Computed values

MS2 run on α-Fe2O3 (space group R-3c) finished: effective isotropic shear modulus μ = 131 GPa, polycrystalline elastic modulus E = 336 GPa, orientation-averaged Poisson's ratio = 0.278, elastic tensor component C11 = 408 GPa, elastic tensor component C12 = 175 GPa, elastic tensor component C13 = 178 GPa [measured: shear modulus 91 GPa (hematite, 298 K), Young's modulus 228 GPa (298 K), Poisson's ratio 0.28 (hematite), C11 355.9 GPa (single crystal, 298 K, ultrasonic)]
vdW-DF2 run on Cd2SiO4 (space group Fddd) finished: effective isotropic shear modulus μ = 37.7 GPa, polycrystalline elastic modulus E = 101 GPa, orientation-averaged Poisson's ratio = 0.338, elastic tensor component C11 = 157 GPa, elastic tensor component C12 = 54.6 GPa, elastic tensor component C13 = 112 GPa
hybrid DFT (HSE06) run on pyrite-type NiS2 (space group Pa-3) finished: effective isotropic shear modulus μ = 66.8 GPa, polycrystalline elastic modulus E = 160 GPa, orientation-averaged Poisson's ratio = 0.197, elastic tensor component C11 = 178 GPa, elastic tensor component C12 = 42.9 GPa, elastic tensor component C13 = 42.9 GPa
r2SCAN0 run on YAl2 (space group Fd-3m) finished: effective isotropic shear modulus μ = 78.1 GPa, polycrystalline elastic modulus E = 181 GPa, orientation-averaged Poisson's ratio = 0.160, elastic tensor component C11 = 202 GPa, elastic tensor component C12 = 31.9 GPa, elastic tensor component C13 = 31.9 GPa [measured: C11 171 GPa]
DFT (r2SCAN) run on NaMgF3 (space group Pnma) finished: effective isotropic shear modulus μ = 46.8 GPa, polycrystalline elastic modulus E = 117 GPa, orientation-averaged Poisson's ratio = 0.250, elastic tensor component C11 = 149 GPa, elastic tensor component C12 = 44.4 GPa, elastic tensor component C13 = 55.2 GPa [measured: shear modulus 46.7 GPa (perovskite, 298 K, Voigt-Reuss-Hill average)]
DFT (r2SCAN) run on halite (NaCl) finished: effective isotropic shear modulus μ = 18.2 GPa, polycrystalline elastic modulus E = 45.1 GPa, orientation-averaged Poisson's ratio = 0.239, elastic tensor component C11 = 62.7 GPa, elastic tensor component C12 = 11.9 GPa, elastic tensor component C13 = 11.9 GPa [measured: shear modulus 15 GPa (cubic, polycrystal, 293 K), Young's modulus 39.98 GPa (single crystal), Poisson's ratio 0.252 (rock salt, 295 K, Hill average of measured single-crystal constants, ultrasonic pulse), C11 48.7 GPa (halite, single crystal), C12 12.8 GPa (cubic, single crystal, 298 K, adiabatic)]
optB86b-vdW run on B20 FeSi finished: effective isotropic shear modulus μ = 144 GPa, polycrystalline elastic modulus E = 356 GPa, orientation-averaged Poisson's ratio = 0.233, elastic tensor component C11 = 391 GPa, elastic tensor component C12 = 138 GPa, elastic tensor component C13 = 138 GPa [measured: shear modulus 116.5 GPa (ultrasonic interferometry with synchrotron X-rays), Young's modulus 312 GPa (polycrystal, 273 K, flexural resonance), C11 316.7 GPa (single crystal, 300 K), C12 112.9 GPa (single crystal, 292.8 K, ultrasonic pulse-echo)]
rev-vdW-DF2 run on chalcopyrite ZnSnAs2 finished: effective isotropic shear modulus μ = 30.6 GPa, polycrystalline elastic modulus E = 77.6 GPa, orientation-averaged Poisson's ratio = 0.267, elastic tensor component C11 = 81.6 GPa, elastic tensor component C12 = 42.4 GPa, elastic tensor component C13 = 41.8 GPa [measured: Young's modulus 98 GPa]
r2SCAN+D3 run on dhcp La (space group P63/mmc) finished: effective isotropic shear modulus μ = 13.5 GPa, polycrystalline elastic modulus E = 34.0 GPa, orientation-averaged Poisson's ratio = 0.255, elastic tensor component C11 = 42.9 GPa, elastic tensor component C12 = 18.1 GPa, elastic tensor component C13 = 9.4 GPa [measured: shear modulus 14.9 GPa (dhcp), Young's modulus 36.6 GPa (α, dhcp), Poisson's ratio 0.28 (dhcp, 300 K)]
PBE+D3 run on H-phase Ti2CS finished: effective isotropic shear modulus μ = 147 GPa, polycrystalline elastic modulus E = 352 GPa, orientation-averaged Poisson's ratio = 0.200, elastic tensor component C11 = 356 GPa, elastic tensor component C12 = 104 GPa, elastic tensor component C13 = 115 GPa [measured: shear modulus 125 GPa (211 MAX phase), Young's modulus 290 GPa (211 MAX phase), Poisson's ratio 0.16 (211 MAX phase)]
PBE0 run on La2Zr2O7 (space group Fd-3m) finished: effective isotropic shear modulus μ = 92.1 GPa, polycrystalline elastic modulus E = 235 GPa, orientation-averaged Poisson's ratio = 0.273, elastic tensor component C11 = 288 GPa, elastic tensor component C12 = 114 GPa, elastic tensor component C13 = 114 GPa [measured: shear modulus 94.2 GPa (pyrochlore, ceramic, 298 K, fully dense value, ultrasonic pulse-echo), Young's modulus 239 GPa (powder), Poisson's ratio 0.268 (pyrochlore, 298 K, ultrasonic pulse-echo)]
DFT (r2SCAN) run on zinc-blende CdTe finished: effective isotropic shear modulus μ = 14.3 GPa, polycrystalline elastic modulus E = 38.4 GPa, orientation-averaged Poisson's ratio = 0.342, elastic tensor component C11 = 51.8 GPa, elastic tensor component C12 = 34.8 GPa, elastic tensor component C13 = 34.8 GPa [measured: shear modulus 14.2 GPa, Young's modulus 37 GPa (zincblende), Poisson's ratio 0.41 (zincblende), C11 53.5 GPa (cubic), C12 36.8 GPa (298 K)]